{"compound": "NiO (nickel oxide)", "space_group": "R-3m", "method": "DD-RSH-CAM", "theoretical largest spacing between adjacent energy levels near the Fermi level [eV]": 4.721, "theoretical highest occupied to lowest unoccupied eigenvalue gap [eV]": 4.721, "maximum spin magnetic moment on a single atom [Bohr magnetons]": 1.802, "experiment": "band gap 4.0 eV (powder, O K-edge x-ray emission and absorption), ordered moment 2 μB (rhombohedral, for Ni, neutron diffraction)"}
{"compound": "TiSn₂S₂Se₄", "space_group": "Cm", "system": "point defect I_{Se} (site 1 of 4), 1 of 12 replaced", "method": "r2SCAN+D3(BJ)", "cell length a [Å]": 14.00, "b [Å]": 3.696, "cell length c [Å]": 9.050, "⟨d⟩ from the doped site to its 3 NNs [Å]": 3.037, "relative change in mean atomic volume [%]": 3.017}
{"compound": "UTcC₂ (uranium technetium carbide)", "space_group": "Pnma", "system": "(001) slab, d_slab = 5.5 Å", "method": "DFT (r2SCAN)", "mean nearest-neighbour distance [Å]": 2.062, "film thickness (nucleus to nucleus) [Å]": 4.768, "minimum atomic pair distance r_min [Å]": 1.912}
{"compound": "RuNi5Al6", "space_group": "Cmmm", "method": "PET-OMat-S (machine-learned potential)", "V/N [Å^3/atom]": 12.3}
{"compound": "Ruddlesden-Popper Ba₂SnO₄", "space_group": "I4/mmm", "system": "point defect As_{O} (next to 1 Sn), 1 of 20 replaced", "method": "RS-DDH", "total spin magnetic moment of the cell [Bohr magnetons]": 1, "maximum spin magnetic moment on a single atom [Bohr magnetons]": 0.383}
{"compound": "Cu₃NiTe₂Se₂", "space_group": "Cmm2", "method": "DFT (r2SCAN)", "remark": "doubtful", "polycrystalline Poisson's ratio ν (Hill average)": 0.322, "transverse wave speed cT in a polycrystalline solid [km s⁻¹]": 1.433, "Debye temperature (elastic) [K]": 170.2}
{"compound": "β-MgMoO₄", "system": "point defect Cd_{Mo} (site 1 of 2), 1 of 4 replaced", "method": "sX-LDA", "theoretical largest spacing between adjacent energy levels near the Fermi level [eV]": 2.971, "theoretical highest occupied to lowest unoccupied eigenvalue gap [eV]": 2.971, "experiment": "undoped MgMoO4 (C2/m): band gap 4.97 eV (single crystal, optical absorption edge)"}
{"compound": "inverse spinel MgIn₂O₄", "space_group": "Imma", "system": "point defect Pb_{In} (6-fold site), 1 of 8 replaced", "method": "hybrid DFT (HSE06)", "theoretical largest spacing between adjacent energy levels near the Fermi level [eV]": 1.953, "theoretical highest occupied to lowest unoccupied eigenvalue gap [eV]": 0.000}
{"compound": "(111) L12 Fe₃Ni surface", "space_group": "Pm-3m", "system": "d_slab = 8.0 Å", "method": "EAM (force field)", "surface energy σ [J/m²]": 1.62}
{"compound": "HgIn₄Sb₄Te", "space_group": "Cm", "method": "N12", "V/N [Å^3/atom]": 35.1}
{"compound": "Ruddlesden-Popper Sr₃Mn₂O₇", "system": "neutral point defect Vac_{O} (site 2 of 3), 48-atom supercell", "method": "BEEF-vdW", "remark": "not the ground state", "total spin magnetic moment of the cell [Bohr magnetons]": 26, "maximum spin magnetic moment on a single atom [Bohr magnetons]": 3.192}
{"compound": "SbS₂", "space_group": "C2/m", "method": "optB88-vdW", "theoretical Eg^dir [eV]": 0.850}
{"compound": "CsTlIn2I4", "space_group": "P2/m", "system": "K substituting for Cs, 1 in 4", "method": "RS-DDH", "theoretical largest spacing between adjacent energy levels near the Fermi level [eV]": 3.079, "theoretical highest occupied to lowest unoccupied eigenvalue gap [eV]": 3.079}
{"compound": "SnGeS2Se2", "space_group": "P21/m", "system": "Ga substituting for Sn, 1 in 4", "method": "optB86b-vdW", "remark": "doubtful: it includes the strain energy of another functional's geometry", "energy of substitution [eV]": 0.28}
{"compound": "InSbS", "space_group": "Cm", "system": "nanosheet, 1-layer slab", "method": "HSE12", "remark": "doubtful", "electron affinity (EA) [eV]": 5.08}
{"compound": "(100) In₂Al₃P₂As₃ surface", "space_group": "Imm2", "system": "d_slab = 6.1 Å", "method": "hybrid DFT (HSE06)", "surface energy σ [J/m²]": 0.78}
{"compound": "intermetallic Sc₂PdCu", "space_group": "P4/mmm", "system": "neutral point defect Sc_{Cu}, 32-atom supercell", "method": "DFT (r2SCAN)", "average DOS within approximately ±0.4 eV of the Fermi level [states/eV per atom]": 0.738}
{"compound": "Mg2ZrRh", "space_group": "F-43m", "system": "Cd substituting for Mg (next to 4 Mg and 4 Zr), 1 in 16", "method": "DFT (r2SCAN)", "average DOS within approximately ±0.4 eV of the Fermi level [states/eV per atom]": 0.791}
{"compound": "(010) Cs₂HOCl surface", "space_group": "P2₁/m", "system": "d_slab = 9.3 Å", "method": "WC", "ionization potential (IP) [eV]": 4.68}
{"compound": "(11-20) intermetallic FeCo₃Pd₂ surface", "space_group": "P3m1", "system": "d_slab = 5.2 Å", "method": "HSEsol", "theoretical electronic band gap [eV]": 0.00}
{"compound": "(10-10) intermetallic Zr₃Co₂PdAl₃ surface", "space_group": "P-62m", "system": "d_slab = 18.0 Å", "method": "DFT (LDA)", "average DOS within approximately ±0.2 eV of the Fermi level [states/eV per atom]": 0.743}
{"compound": "RhPt3In", "system": "(001) film, about 8 Å thick ({110} on the underlying tetragonal axes), with Ga for the outermost In", "method": "hybrid DFT (HSE06)", "remark": "doubtful: this k-mesh is coarse for a metal", "workfunction [eV]": 5.21}
{"compound": "RuIr2Co2", "space_group": "P-3m1", "system": "(10-10) surface, 9.2 Å film", "method": "DFT (LDA)", "theoretical electronic band gap [eV]": 0.00}
{"compound": "VFe2Pb3", "space_group": "Cmmm", "method": "DFT (r2SCAN)", "formation enthalpy [eV per atom]": 0.28}
{"compound": "(100) intermetallic MnNi₃ surface", "space_group": "I4/mmm", "system": "d_slab = 7.0 Å", "method": "DFT-PBEsol", "remark": "not the ground state; doubtful", "net magnetic moment μ [μ_B/atom]": 1.35}
{"compound": "CdMgHgZnS₄", "space_group": "C2", "method": "PET-OMAD-S (machine-learned potential)", "V/N [Å^3/atom]": 22.8}
{"compound": "SiGe₅O₁₂", "space_group": "Cm", "method": "DFT (r2SCAN)", "V/N [Å^3/atom]": 14.3}
{"compound": "pyrochlore Ca₂Ta₂O₇", "system": "point defect Bi_{Ca}, 1 of 8 replaced", "method": "MACE-MPA-0 (machine-learned potential)", "energy of substitution [eV]": 4.83}
{"compound": "HgZnTe2", "space_group": "Pmn21", "system": "(100) surface, 8.9 Å film", "method": "mBEEF", "electron affinity (EA) [eV]": 4.17}
{"compound": "Mg₃V₂O₈ (magnesium vanadium oxide)", "space_group": "Cmce", "system": "point defect Sb_{Mg} (site 2 of 2), 1 of 6 replaced", "method": "DFT-PBEsol", "energy of substitution [eV]": 5.53}
{"compound": "Ni2AgAl3", "space_group": "P4/mmm", "method": "PBEsol+DMFT", "max. long-lived d moment (PM state) [Bohr magnetons]": 0.044, "max. instantaneous d moment [Bohr magnetons]": 0.923, "mass enhancement factor": 1.106}
{"compound": "Ti2MoAu", "space_group": "Fm-3m", "system": "(110) surface, 8.9 Å film", "method": "r2SCAN+SOC", "remark": "doubtful: it includes the strain energy of another functional's geometry", "surface energy σ [J/m²]": 2.12}